Within DFT (PBEsol), Li [Im-3m] (under biaxial strain of +1.6% in the (001) plane, other dimensions fixed) is found to have an intrinsic resistivity at 300 K of 10.8 μΩ·cm. In the lab, unstrained Li (Im-3m) shows a resistivity of 8.55 μΩ cm (273 K, conductivity). Pt [Fm-3m] was studied in DFT (r2SCAN), where its intrinsic resistivity at 300 K equals 10.6 μΩ·cm. In experiments on it, the resistivity is 10.5 μΩ cm (bulk). Within DFT (PBEsol), CsCl-type AuLu (biaxial ε_∥ = -1.5%, (001) plane) is found to have an intrinsic resistivity at 300 K of 18.3 μΩ·cm. Within DFT (PBEsol), fcc Ir [Fm-3m] (under 5 GPa) is found to have an intrinsic resistivity at 300 K of 4.0 μΩ·cm. In the lab, Ir (Fm-3m) at ambient pressure shows a resistivity of 5.3 μΩ cm (293 K). rock-salt HfN [Fm-3m] (biaxial ε_∥ = -1.2%, (110) plane) was studied in DFT (PBEsol), where its intrinsic resistivity at 300 K equals 10.5 μΩ·cm. Experimentally, unstrained HfN (Fm-3m) has a resistivity of 33 μΩ cm (295 K, handbook value). Ga3Ta [I4/mmm] (biaxial ε_∥ = +2.4%, (001) plane) was studied in DFT (PBEsol), where its intrinsic resistivity at 300 K equals 39.6 μΩ·cm. NaAlSi [P4/nmm] was studied in DFT (r2SCAN) (remark: doubtful), where its intrinsic resistivity at 300 K equals 148.7 μΩ·cm. As measured, it has a resistivity of 1660 μΩ cm (tetragonal anti-PbFCl type, in the basal plane, 300 K, electrical transport). Within DFT (PBEsol), B2V [P6/mmm] (using the TaB2 cell parameters) is found to have an intrinsic resistivity at 300 K of 24.5 μΩ·cm. As measured, unstrained B2V (P6/mmm) has a resistivity of 13 μΩ cm. B2 CaCd [Pm-3m] was studied in DFT (r2SCAN), where its intrinsic resistivity at 300 K equals 10.8 μΩ·cm. AgAl3 [I4/mmm] was studied in DFT (r2SCAN), where its intrinsic resistivity at 300 K equals 5.9 μΩ·cm. Within DFT (PBEsol), CuGaTi2 [I4/mmm] is found to have an intrinsic resistivity at 300 K of 22.5 μΩ·cm. L12 ScPt3 [Pm-3m] (+4.5% uniaxial strain along [001]) was studied in DFT (r2SCAN), where its intrinsic resistivity at 300 K equals 19.9 μΩ·cm.